At the HSE06 level, Lu$_2$PdAg (#123) shows a density of states within about 0.2 eV of the Fermi level of 0.544 states/eV per atom and a mean Fermi velocity of 6.746 10⁵ m/s.
At the AM05 level, Sr2NbO4 (I4/mmm) shows a volume of 14.7 Å³ per atom.
According to evGW0@r²SCAN, MgZn3Te4 (P-43m) (-1.5% biaxial strain in the (110) plane) has a calculated smallest direct gap of 2.688 eV. In experiments on unstrained MgZn3Te4 (alloy, F-43m), the band gap is 2.4 eV (UV-vis-NIR transmittance).
At the PET-MAD-S 1.6 (machine-learned potential) level, PbCdSn2Se4 (P2/m) (+0.75% uniaxial strain along [100]) shows an energy relative to the unstrained cell of 0.241 meV/atom and a uniaxial stress, positive in tension of 0.386 GPa.
According to PBEsol, Ca$_2$CdAsSb (#36) (remark: doubtful) has a static permittivity of 18.9.
According to SG4, Ta$_4$ZrNb (#10) has a density of states within about 0.4 eV of the Fermi level of 1.392 states/eV per atom.
According to PBEsol, MgGa$_2$SnN$_4$ (#121) (remark: without LO-TO splitting) has a top optical phonon of 648 cm⁻¹.
At the PBEsol level, K2AgSb (Cmcm) (-1.5% uniaxial strain along [100]) (remark: doubtful) shows a mean electronic relative permittivity of 7.569 and a long-wavelength refractive index (mean over directions) of 2.751.
At the PET-OMat-S (machine-learned potential) level, Co7Al (Fm-3m) (+0.75% uniaxial strain along [001]) shows a lowest optical phonon at the zone centre (negative if imaginary) of 89.19 cm⁻¹.
At the r²SCAN level, Ca2AuSb (P4/mmm) shows a density of states within about 0.2 eV of the Fermi level of 0.272 states/eV per atom, a mean Fermi velocity of 7.209 10⁵ m/s, a Drude plasma energy (mean over directions) of 4.018 eV, a Drude plasma energy (in the basal plane) of 2.210 eV, a Drude plasma energy (along c) of 6.217 eV and a resistivity times mean free path, ρλ (mean over directions) of 24.11 10⁻¹⁶ Ω m².
According to PBEsol, In3AlP2Sb2 (Cmm2) has a shear modulus (Hill average) of 26.64 GPa, a Young's modulus (Hill average) of 68.88 GPa, a Poisson's ratio (Hill average) of 0.293, a Vickers hardness (empirical estimate) of 4.022 GPa, a longitudinal speed of sound in a polycrystal of 4.279 km/s and a transverse speed of sound in a polycrystal of 2.316 km/s.
According to HSE06, ZnO (zinc oxide) (-1.2% biaxial strain in the (10-10) plane) has a lattice constant c of 5.161 Å, a density of 5.722 g/cm³, a mean distance to the nearest neighbour of 1.971 Å, a shortest distance from Zn to its first shell of neighbours of 1.971 Å, a longest distance from Zn to its first shell of neighbours of 1.980 Å and a strain normal to the (10-10) plane of 1.281 %. Measurements on unstrained ZnO (P63mc) find a density of 5.61 g/cm³ (theoretical density). Measurements on unstrained ZnO (wurtzite, P63mc) find a = 3.25, c = 5.21 Å (300 K).